Simulation summary

MS2 predicts that CsO8Te3Y (space group R-3) has a volume per atom of 17.3 Å³/atom. Experiment gives it a volume of 17.48 Å³/atom (298 K, diffraction).
DFT-PBE predicts that CsCl-type AgLa (space group Pm-3m) has a volume per atom of 28.1 Å³/atom. In the lab, it shows a volume of 26.58 Å³/atom (diffraction).
PBE0 gives Nb4O15Sr5 (space group P-3c1) a theoretical Eg (direct) of 5.26 eV. As measured, it has a band gap of 4.04 eV (powder, diffuse reflectance onset).
HSEsol gives GeLi2O3 (space group Cmc2_1) a polycrystalline shear modulus G of 45.4 GPa, an isotropic Young's modulus of 114 GPa, an aggregate Poisson's ratio of 0.252, an elastic modulus C11 of 138 GPa, an elastic modulus C12 of 47.3 GPa and an elastic modulus C13 of 50.1 GPa.
rev-vdW-DF2 predicts that Cu2O5S2Sc2Sr3 (space group I4/mmm) has an enthalpy of formation of -2.58 eV per atom.
HSEsol gives alpha-Fe2O3 a polycrystalline shear modulus G of 98.2 GPa, an isotropic Young's modulus of 258 GPa, an aggregate Poisson's ratio of 0.315, an elastic modulus C11 of 389 GPa, an elastic modulus C12 of 187 GPa and an elastic modulus C13 of 154 GPa. Measurements on it find a shear modulus of 95.2 GPa (hematite), a Young's modulus of 275 GPa (hematite), a Poisson's ratio of 0.318 (hematite, sample density 5.007 g/cm3, from sound velocities) and a C11 of 355.9 GPa (single crystal, 298 K, ultrasonic).
SCAN predicts that S4Tl3V (space group I-43m) has an enthalpy of formation of -0.70 eV per atom.
revPBE+D3 gives rhombohedral BiI3 an a-axis length of 7.457 Å and a c-axis lattice parameter of 20.425 Å. Measurements on it find a = 7.516 Å (BiI3 type).
PBE0 gives O3-CoLiO2 a volume per atom of 7.9 Å³/atom. Experimentally, it has a volume of 8.06 Å³/atom (diffraction).
BEEF-vdW predicts that CsLu7S11 (space group Cmce) has a theoretical Eg (direct) of 2.23 eV.
r2SCANh gives B2HfO5 (space group P2_1/c) a theoretical Eg (direct) of 6.11 eV.
B3LYP gives B2 ClTl a theoretical Eg (direct) of 3.59 eV. Measurements on it find a smallest direct gap of 3.42 eV.
optB86b-vdW predicts that K2Au2SnS4 (space group P-1) has an enthalpy of formation of -0.71 eV per atom.
BLYP predicts that LaRu4Sb12 (space group Im-3) has a bulk modulus B of 76 GPa. Experiment gives LaRu4Sb12 (Im-3) a bulk modulus of 98 GPa (filled skutterudite).
vdW-DF3-opt2 gives chalcocyanite (CuO4S) an a-axis length of 8.427 Å, a b of 6.658 Å and a c-axis lattice parameter of 4.886 Å. In experiments on it, a = 8.409, b = 6.709, c = 4.833 Å (diffraction, on the paper's own axes).
DFT (r2SCAN) predicts that brucite H2MgO2 (space group P-3m1) has a polycrystalline shear modulus G of 42.6 GPa, an isotropic Young's modulus of 102 GPa, an aggregate Poisson's ratio of 0.196, an elastic modulus C11 of 174 GPa, an elastic modulus C12 of 48.8 GPa and an elastic modulus C13 of 13.6 GPa. Measurements on it find a shear modulus of 33.4 GPa (Brillouin elastic constants), a C11 of 156.7 GPa (brucite, trigonal, single crystal, 300 K, Brillouin scattering), a C12 of 44.4 GPa (brucite (CdI2-type, trigonal), single crystal, 300 K, Brillouin spectroscopy) and a C13 of 12 GPa (brucite, trigonal, single crystal, 300 K, Brillouin scattering).
r2SCANh gives Ba2YInSe5 (space group Cmc21) a volume per atom of 30.4 Å³/atom. When Ba2YInSe5 (Cmc21) is measured, the volume is 29.37 Å³/atom (153 K, diffraction).
hybrid DFT (HSE06) predicts that Rb4Ge(P2S6)2 (space group C2/c) (on the r2SCAN+rVV10 structure) has a theoretical electronic band gap of 3.16 eV. Measurements on Rb4Ge(P2S6)2 (monoclinic) find a band gap of 3.0 eV.
LAK gives L21 AlHfNi2 an enthalpy of formation of -0.57 eV per atom. In experiments on it, the formation enthalpy is -232.8 kJ/mol (high-temperature direct synthesis calorimetry).
r2SCAN+D3 gives cubic Laves phase Al2Lu (space group Fd-3m) an a-axis length of 7.662 Å. Measurements on Al2Lu (Fd-3m) find a = 7.742 Å (Cu2Mg type).
PBE0 gives Mn3O4 (space group I41/amd) (remark: without LO-TO splitting) a top zone-centre optical mode of 677 cm^-1. Experiment gives it a highest zone-centre phonon of 660 cm⁻¹ (tetragonal spinel, single crystal, 300 K, Raman scattering).
MS2 predicts that O5S2Sm2Ti2 (space group I4/mmm) has a volume per atom of 15.2 Å³/atom. In experiments on O5S2Sm2Ti2 (I4/mmm), the volume is 15.22 Å³/atom (diffraction).
BEEF-vdW predicts that C14 HfMn2 (space group P6_3/mmc) has a volume per atom of 14.5 Å³/atom. In experiments on it, the volume is 14.79 Å³/atom (diffraction).
r2SCAN0 predicts that LuPrSe3 (space group Cmcm) has an a-axis length of 4.037 Å, a b of 13.119 Å and a c-axis lattice parameter of 9.943 Å. In experiments on it, a = 4.005, b = 12.996, c = 9.865 Å (single crystal, 193 K, single-crystal X-ray diffraction, on the paper's own axes).
HSE06, corrected for spin-orbit coupling gives rock-salt PbSe a theoretical electronic band gap of 0.20 eV. Experiment gives it a band gap of 0.28 eV (cubic, direct).
PBE+D3, Reuss's bound, as under hydrostatic pressure gives AsFe2 (space group P4/nmm) a bulk modulus B of 159 GPa. Measurements on AsFe2 (P4/nmm) find a bulk modulus of 168.6 GPa (high-pressure synchrotron X-ray diffraction).
PBE0 gives europium iron garnet (Eu3Fe5O12) a theoretical Eg (direct) of 3.76 eV.
DFT-PBE gives beta-Bi2Mo2O9 (remark: the highest of several in any direction) a LO(Γ) frequency of 901 cm^-1.
MS2 predicts that LuNiC2 (space group Amm2) has an enthalpy of formation of -0.26 eV per atom.
r2SCAN0 gives ClKO4 (space group Pnma) a volume per atom of 14.8 Å³/atom. When it is measured, the volume is 14.80 Å³/atom (120 K, diffraction).
DFT (LDA) predicts that tetragonal AuCl3Cs perovskite (space group I4/mmm) has a theoretical Eg (direct) of 0.26 eV.
DFT (r2SCAN) gives PbB4O7 (space group Pmn21) a volume per atom of 8.6 Å³/atom. Measurements on it find a volume of 8.58 Å³/atom (293 K, diffraction).